When Fe3CoPdMn in P3m1 is calculated with LDA, the net magnetic moment is 1.6 μB/atom.
We ran rVV10 on Nb3VTe8 in P-6m2 and found that its volume is 27 Å³/atom.
We ran PET-OMat-S (machine-learned potential) on Co3Pt2Ni3 in R3m and found that its bulk modulus is 211 GPa.
We ran SevenNet-l3i5 (machine-learned potential) on Mg3Zn3Se5Te in P3m1 and found that its bulk modulus is 47 GPa.
We ran PBEsol+DMFT on MoAu4 in C2/m and found that its theoretical band gap is 0.0 eV.
We ran r²SCAN on YVO3 in Pm-3m (remark: doubtful) and found that its lowest optical phonon at the zone centre (negative if imaginary) is -145.9 cm⁻¹.
We ran rVV10 on C13H6S12 in P-1 (at 0.5 GPa) and found that its hole mass (harmonic mean over directions) is 1.079 m_e.
When Ga4As3N in Pm-3m is calculated with HSE06 (remark: doubtful: it includes the strain energy of another functional's geometry), the formation energy is 0.3 eV/atom.
When Fe4AlSi3 in P4/mmm (-1.6% biaxial strain in the (100) plane) is calculated with r²SCAN, the reflectance at 589 nm is 45.22 %, the refractive index at 589 nm is 3.955, the extinction coefficient at 589 nm is 2.080, the refractive index at 193 nm is 3.196 and the extinction coefficient at 193 nm is 1.774.
When MgZnPb in P6_3/mmc is calculated with PET-OMat-S (machine-learned potential), the formation energy is 0.1 eV/atom.
We ran PBEsol on Pt4Ni5 in I4/mmm and found that its formation energy is -0.1 eV/atom.
We ran MACE-MPA-0+D3(BJ) (machine-learned potential) on AuCl3 in P2_1/c (+3% biaxial strain in the (001) plane) and found that its volume is 28 Å³/atom. As measured, unstrained AuCl3 (P21/c) has a volume of 26.81 Å³/atom (diffraction).